Computed values

| Compound | Space group | Method | Remark | ΔH_f [eV/atom] | experiment |
|---|---|---|---|---|---|
| fluorite-type PtAl2 | Fm-3m | RPA@r2SCAN | - | -0.90 | formation enthalpy -252 kJ/mol, or -0.8706 eV/atom (quoted from the de Boer and Pretorius compilations) |
| TiMo5Si4 | P4/mmm | BEEF-vdW | - | -0.14 | - |
| Na2AuCuTe2 | P-6m2 | vdW-DF | doubtful: it includes the strain energy of another functional's geometry | -0.47 | - |
| KRb3Sr4BiAs3 | I4mm | DFT-PBEsol | - | -0.74 | - |
| Sr5Se3STe | Cm | DFT-PBEsol | - | -2.01 | - |
| LaRuCoAs2 | I-4m2 | BEEF-vdW | - | -0.70 | - |
| SrZnIn2Sn | I4mm | OFR2 | doubtful: it includes the strain energy of another functional's geometry | -0.37 | - |
| Zn3Cd3Se2Te4 | P3m1 | DFT-HSE06 | - | -0.62 | - |
| MgAgS2O6 | C2/m | rMS-RPBEl | - | -1.19 | - |
| Co2Al3 | P-3m1 | optB88-vdW | - | -0.50 | - |
| Ga5PSb4 | Cm | mBEEF | doubtful: it includes the strain energy of another functional's geometry | -0.23 | - |
| Co3Ag2Sn | C2/m | DFT-r2SCAN | - | 0.26 | - |
| BaZn2GeGa | I4mm | SevenNet-0 (machine-learned potential) | - | -0.40 | - |
| CaYZn | I4mm | DFT-r2SCAN | - | -0.19 | - |
| Mo3Al | Immm | optB88-vdW | - | -0.08 | - |
| Lu2Sc2S4Br3Cl | Fmm2 | rVV10 | - | -2.14 | - |
| TaPdRhAl | I4/mmm | rSCAN | - | -0.73 | - |
| Ti3TaNi2 | Fmm2 | r2SCAN+rVV10 | - | -0.26 | - |
| Ti3Nb3Si4 | Amm2 | DFT-HSE06 | doubtful: it includes the strain energy of another functional's geometry | -0.85 | - |
| TaNbIr4Al6 | I4/mmm | r2SCAN+rVV10 | - | -0.79 | - |
| InGa5BN7 | R3m | DFT-HSE06 | - | -0.32 | - |
| GaAl5 | P-6m2 | OFR2 | doubtful: it includes the strain energy of another functional's geometry | 0.05 | - |
| Cs3KH4O4 | P1 | DFT-r2SCAN | - | -1.40 | - |
| RhCoAl2 | Fm-3m | DFT (LDA) | - | -0.87 | - |
| ScTaC2 | R3m | DFT-HSE06 | doubtful: it includes the strain energy of another functional's geometry | -0.41 | - |
| CaB2C2 | I4/mcm | PBEsol+D3(BJ) | - | -0.38 | - |
| W2Ru5Ir | Amm2 | PET-OMAD-S (machine-learned potential) | - | -0.16 | - |
| Ge2Sn2S3Se | Pm | PET-OMat-S (machine-learned potential) | doubtful: it relaxed to a cell whose proportions differ from the given one's by over 8% | -0.32 | - |
| BeZn4SeTe4 | Imm2 | MACE-MPA-0 (machine-learned potential) | - | -0.49 | - |
| Pt4Zn | I4/m | DFT-HSE06 | - | -0.32 | - |
| RbBrF2 | R-3m | DFT-PBEsol | - | -1.83 | - |
| Sn2S3Se | Pmn21 | HSE06+D3(BJ) | - | -0.57 | - |